Simulation summary

Q: What does DFT (PBEsol) give for Li2Si in R-3m, #166?
A: The intrinsic resistivity at 300 K is 17.6 μΩ cm.

Q: What does N12 give for rock-salt PbTe in Fm-3m, #225 (+1.5% uniaxial strain along [110])?
A: The calculated VBM–CBM gap is 0.67 eV.
In experiments on unstrained PbTe (rock salt, Fm-3m), the band gap is 0.19 eV (4 K, earlier experiment).

Task: estimate the PET-OMAD-S (machine-learned potential) result for CsCdP in P-6m2.
Answer: mean atomic volume 31.7 A^3/atom

Q: What does PET-OMat-S+D3(BJ) (machine-learned potential) give for chalcopyrite SnZnAs2 (-1.6% uniaxial strain along [001])?
A: The mean atomic volume is 25.2 A^3/atom.
As measured, unstrained SnZnAs2 (I-42d) has a volume of 25.04 Å³/atom (diffraction).

Task: estimate the r2SCAN meta-GGA result for K2Mg2PBi in P4mm (remark: doubtful).
Answer: hole effective mass (harmonic mean over directions) 0.535 m₀

Task: estimate the r2SCAN meta-GGA result for Sc4InY3Te4 in I4mm, #107.
Answer: mean atomic volume 25.7 A^3/atom

Q: What does PET-OMat-S (machine-learned potential) give for Ti5S4 in I4/m?
A: The bulk modulus B0 is 98 GPa.

Q: What does rVV10 give for Ca2GeI6 in R-3m?
A: The calculated VBM–CBM gap is 2.00 eV.